Calculations on B2 TiCo (Pm-3m) (+6.75% shear strain between [001] and [110]) with r2SCAN+SOC yield a density of states within about 0.2 eV of the Fermi level of 0.622 states/eV per atom, a largest spin moment on one atom of 1.351 μB and a largest orbital moment on one atom, in size of 0.038 μB.

Calculations on tetragonal Mg2KGaS4 (#121) with PBEsol yield a lowest optical phonon at the zone centre (negative if imaginary) of 96.45 cm⁻¹, a mean electronic relative permittivity of 4.672, a long-wavelength refractive index (mean over directions) of 2.162 and a birefringence (extraordinary less ordinary index) of -0.050.

Calculations on orthorhombic Na2TiO3 (#44) with r2SCAN yield a computed band gap of 3.97 eV.

Calculations on tetragonal Ir2PdGa (#123) (at the lattice parameters of Ir2NiGa) with LDA yield a density of states within about 0.2 eV of the Fermi level of 0.646 states/eV per atom and a mean Fermi velocity of 4.154 10⁵ m/s.

With HSE06, we obtain for tetragonal Zn2GeSiN4 (#121) (-1% uniaxial deformation along [001]) a computed band gap of 3.27 eV.

Calculations on orthorhombic InGa3Sb2As2 (#38) with HSE06 yield a volume of 27.3 Å³/atom.

Calculations on tetragonal In2AlGaS4 (#121) with rMS-RPBEl yield a volume of 24.0 Å³/atom.

With PBEsol, we obtain for Ca4Ru (Pm-3m) a formation energy of 0.19 eV/atom.

With r2SCAN, we obtain for ZrVCSi (P-3m1) a resistivity from phonons at 300 K (in the basal plane) of 28.42 μΩ cm, a resistivity from phonons at 300 K (along c) of 46.97 μΩ cm, an electron-phonon coupling constant λ of 0.406 and an electrons' mean free path at 300 K of 5.789 nm.

Calculations on trigonal LaPtSbO6 (#149) (+1.6% biaxial strain parallel to (0001)) with PBEsol (remark: without LO-TO splitting) yield a highest zone-center phonon of 654 cm-1.

With r2SCAN+rVV10, we obtain for cubic TiRuIrIn (#216) a volume of 15.4 Å³/atom.

With r2SCAN, we obtain for trigonal B4Al2PSb5 (#156) a formation energy of 0.17 eV/atom.

In experiments on Sr2In2O5 (Ima2), a = 15.84, b = 6.049, c = 5.81 Å (diffraction, on the paper's own axes). With r2SCAN, we obtain for brownmillerite Sr2In2O5 (Ima2) (+2% uniaxial strain along [001]) a lattice constant a of 15.75 Å, a lattice constant b of 6.042 Å, a lattice constant c of 5.954 Å, a density of 5.684 g/cm³, a mean distance to the nearest neighbour of 2.168 Å and a shortest distance from In to its first shell of neighbours of 2.026 Å.

With HSE06, we obtain for Hf5Al2 (C2/m) (at 6 GPa) a lowest optical phonon at the zone centre (negative if imaginary) of 91.26 cm⁻¹.

Calculations on tetragonal HfNi2Si2 (#139) (-2% uniaxial deformation along [001]) with PBEsol+DMFT yield a computed band gap of 0.00 eV.

Calculations on rhombohedral BaSnTe2 (#166) with PET-MAD-S 1.6 (machine-learned potential) (remark: without LO-TO splitting) yield a highest zone-center phonon of 118 cm-1.

Calculations on ScRh2Pt (P4/mmm) with r2SCAN yield a resistivity from phonons at 300 K (in the basal plane) of 12.03 μΩ cm, a resistivity from phonons at 300 K (along c) of 10.39 μΩ cm, an electron-phonon coupling constant λ of 0.344 and an electrons' mean free path at 300 K of 7.301 nm.

Calculations on Ta3MoAs4 (C2) with PET-OMAD-S (machine-learned potential) yield a volume of 16.8 Å³/atom.

With M06-SX, we obtain for monoclinic YScO4 (#8) a computed smallest direct gap of 6.092 eV.

When InTe (Fm-3m) is measured, the volume is 29.22 Å³/atom (diffraction). Calculations on InTe (Fm-3m) with r2SCAN yield a volume of 30.3 Å³/atom.

Calculations on triclinic MgGa2Se2Te2 (#1) with PBEsol yield a formation energy of -0.59 eV/atom.

Calculations on rhombohedral CaSrICl3 (#160) with LDA yield a hole mass (harmonic mean over directions) of 1.237 m_e.

With LDA, we obtain for trigonal HfSeTe (#156) ((0001) in-plane biaxial strain of +3%, no out-of-plane cell relaxation) a density of states within about 0.2 eV of the Fermi level of 0.199 states/eV per atom, a mean Fermi velocity of 3.484 10⁵ m/s, an energy relative to the unstrained cell of 12.94 meV/atom and a mean in-plane stress, positive in tension of 3.015 GPa.

Calculations on orthorhombic Mg2OS (#59) ((001) in-plane biaxial strain of +1.6%, no out-of-plane cell relaxation) with r2SCAN yield an energy relative to the unstrained cell of 5.149 meV/atom and a mean in-plane stress, positive in tension of 3.782 GPa.